DFT results

We ran PET-OMat-S (machine-learned potential) on SrIrIn₂ (Cmcm) and found that its atomic volume is 25 A^3/atom.
We ran DFT-r2SCAN on Si₂S₃O (C2) (+3% biaxial strain in the (010) plane) and found that its atomic volume is 22 A^3/atom.
When ordered In₀.₇₅Al₀.₂₅As (Pmm2) is calculated with DFT (LDA), the atomic volume is 26 A^3/atom.
We ran GFN1-xTB (tight binding) on TiNbSe₄ (P2/m) (-2% biaxial strain in the (001) plane) (remark: doubtful: the cell isn't fully relaxed) and found that its atomic volume is 17 A^3/atom.
We ran PET-OMAD-S (machine-learned potential) on ordered K₀.₂₅Na₀.₂₅Li₀.₅BeSb₀.₂₅P₀.₇₅ (Cm) and found that its atomic volume is 17 A^3/atom.
We ran DFT-HSE06 on CoNiCu₂ (I4̄m2) (remark: doubtful: the cells may be in different spin or electronic states, so their differences needn't come from the stated change) and found that its atomic volume is 12 A^3/atom.
When YScAlN₃ (P3m1) (-0.8% uniaxial strain along [1-100]) is calculated with PET-OMAD-S (machine-learned potential), the atomic volume is 11 A^3/atom.
When ordered CdS₀.₂₅Se₀.₇₅ (Pmn2₁) is calculated with vdW-DF-C09, the atomic volume is 28 A^3/atom.
We ran DFT-r2SCAN on Ti₂S (P6₃/mmc) and found that its atomic volume is 16 A^3/atom. When Ti2S (Pnnm) is measured, the volume is 14.72 Å³/atom (diffraction).
We ran DFT-HSE06 on La₂MnCoSi₆ (Amm2) and found that its atomic volume is 17 A^3/atom.
We ran DFT-PBEsol on Ru4Cu3NiP4 (P-43m) and found that its atomic volume is 13 A^3/atom.
We ran PET-OMat-S (machine-learned potential) on K2CdZnP2 (P-6m2) and found that its atomic volume is 27 A^3/atom.
We ran PET-OMAD-S (machine-learned potential) on TiW3B4 (Pmm2) and found that its atomic volume is 10 A^3/atom.
We ran optB88-vdW on Cu₂AlBS₄ (I4̄) and found that its atomic volume is 17 A^3/atom.
When Sc3AlN4 (I4/mmm) (+1% biaxial strain in the (001) plane) is calculated with SevenNet-l3i5 (machine-learned potential), the atomic volume is 11 A^3/atom.
We ran PET-MAD-S 1.6 (machine-learned potential) on Ba3MoO6 (C2/m) (-1% biaxial strain in the (010) plane) and found that its atomic volume is 17 A^3/atom.
We ran Stillinger-Weber (force field) on ordered Cd₀.₂Zn₀.₈S₀.₆Te₀.₄ (R3m) and found that its atomic volume is 24 A^3/atom.
When SrSn4Se5 (Immm) is calculated with DFT-r2SCAN, the atomic volume is 28 A^3/atom.
We ran DFT-r2SCAN on ordered Sn₀.₅Si₀.₁₂₅Ge₀.₃₇₅ (R3m) and found that its atomic volume is 28 A^3/atom.
We ran DFT-r2SCAN on ordered Mg₀.₇₅Cd₀.₂₅Se (R3̄m) and found that its atomic volume is 21 A^3/atom.
We ran DFT-PBEsol on ZrNb₂AlC₂ (P6₃/mmc) and found that its atomic volume is 14 A^3/atom.
When ZrTiPtSe₆ (P3m1) is calculated with HSE06+D3(BJ), the atomic volume is 21 A^3/atom.
When Ba₃MgAg₂ (P4/mmm) is calculated with DFT-PBEsol, the atomic volume is 34 A^3/atom.
When Rb₂MnSnS₄ (I4̄2m) is calculated with r²SCAN+rVV10, the atomic volume is 26 A^3/atom.
We ran r²SCAN+D3(BJ) on CaAgBi (F-43m) and found that its atomic volume is 27 A^3/atom.
When Ca₄CuZn (P4/mmm) is calculated with SG4, the atomic volume is 29 A^3/atom.
We ran r²SCAN+D3(BJ)-ATM on Mg₂MoO₅ (Cmcm) and found that its atomic volume is 12 A^3/atom.
We ran r²SCAN+D3(BJ)-ATM on calcium titanate-type MgAl₂O₄ (+1% uniaxial strain along [001]) and found that its atomic volume is 9 A^3/atom. As measured, unstrained MgAl2O4 (Fd-3m) has a volume of 9.87 Å³/atom (diffraction).
We ran DFT-r2SCAN on SrNi2Al (R-3m) and found that its atomic volume is 20 A^3/atom.
We ran r²SCAN+D3(BJ)-ATM+SOC on NaMgPO₄ (I4̄) (at 20 GPa) and found that its atomic volume is 11 A^3/atom. As measured, NaMgPO4 (P212121) at ambient pressure has a volume of 10.93 Å³/atom (diffraction).
When Cs₂LaBiSe₄ (P2/m) is calculated with vdW-DF-cx, the atomic volume is 35 A^3/atom.
When InGaZnO₄ (R3m) (-1.5% uniaxial strain along [11-20]) is calculated with DFT-HSE06, the atomic volume is 12 A^3/atom.